Computed values

PBEsol run on Cu3SrBa2O6 in No. 12, +2.4% (100) biaxial strain, out-of-plane dimension fixed (remark: without LO-TO splitting) finished: highest phonon wavenumber at q = 0 (without LO–TO splitting) = 395 cm-1
LDA run on ZnCo4Nb3 in No. 166, with the lattice vectors of Cr3Co4Zn finished: calculated bandgap energy = 0.00 eV
HSE12s run on Ag2BaSiSe2Te2 in No. 5 (remark: doubtful) finished: lowest zone-centre optic mode frequency (negative when imaginary) = 20.08 cm-1
r2SCAN run on InCa2O3Cl in No. 129 finished: calculated minimum direct energy gap = 3.943 eV
PBEsol run on SnAuLa in No. 194 finished: ρλ along the c-axis = 98.07 10⁻¹⁶ Ω m²
HISS run on TiNi in No. 11, uniaxial ε_[100] = +2%, ε_⊥ = 0 finished: calculated bandgap energy = 0.00 eV; vs measured: unstrained TiNi (martensite, P21/m): band gap = 0 eV (metallic, no gap)
r2SCAN run on ZnHg2PbTe2S2 in No. 25 (remark: doubtful: the gap is so narrow that the bands may be inverted) finished: harmonic average of the effective mass of holes over crystal directions = 0.603 m_0
PBEsol run on Zn3In2Ca in No. 123 (remark: doubtful) finished: electronic DOS in a window of about ±0.4 eV centered on the Fermi energy = 0.362 states/eV per atom
HSE06 run on LuBaO6I in No. 149, biaxially strained by +2% in the (0001) plane finished: a-axis length = 5.663 angstrom, unit-cell parameter c = 5.471 angstrom, volumetric mass density = 5.850 g cm⁻³, avg. NN distance r_NN = 2.021 angstrom, minimum first-shell distance around O = 1.886 angstrom, maximum first-shell bond length around oxygen = 1.886 angstrom
r2SCAN run on tetragonal strontium molybdate finished: volume = 14.7 Å3/atom; vs measured: volume = 14.55 Å³/atom (diffraction)
SevenNet-l3i5 (machine-learned potential) run on GaIrTiMg in No. 216 finished: C11 = 124.3 GPa, C12 = 154.8 GPa, C44 = 92.08 GPa
M06 run on In2ZnSiN4 in No. 121 finished: calculated bandgap energy = 2.78 eV
r2SCAN run on ferroelectric LiTaO3 in R3c, +1.6% biaxial strain in the (10-10) plane finished: unit-cell parameter c = 14.02 angstrom, volumetric mass density = 7.282 g cm⁻³, avg. NN distance r_NN = 1.937 angstrom, minimum first-shell distance around O = 1.904 angstrom, maximum first-shell bond length around oxygen = 2.308 angstrom, relative change in the (10-10) interplanar spacing = -0.854 %; vs measured: unstrained LiTaO3 (R3c): a = 5.154, c = 13.784 Å (298 K, melt Ta/Li ratio 1.000); unstrained LiTaO3 (trigonal, R3c): density = 7.45 g/cm³ (single crystal, 298 K)
LDA run on GaAl2N2As in I-4m2 finished: electronic DOS in a window of about ±0.2 eV centered on the Fermi energy = 0.148 states/eV per atom
r2SCAN run on InAlPSb in Pmm2, at 1 GPa finished: lowest zone-centre optic mode frequency (negative when imaginary) = 68.11 cm-1, mean κ_lat (T = 300 K) = 23.44 W m-1 K-1, orientation-averaged phonon thermal conductivity at room temperature for isotopically pure material = 23.67 W m-1 K-1
PBEsol run on MnTe5 in No. 10 finished: a-axis length = 4.025 angstrom, b-axis length = 6.059 angstrom, unit-cell parameter c = 7.448 angstrom, volumetric mass density = 6.574 g cm⁻³, avg. NN distance r_NN = 2.867 angstrom, lattice angle β of the conventional cell = 105.5 °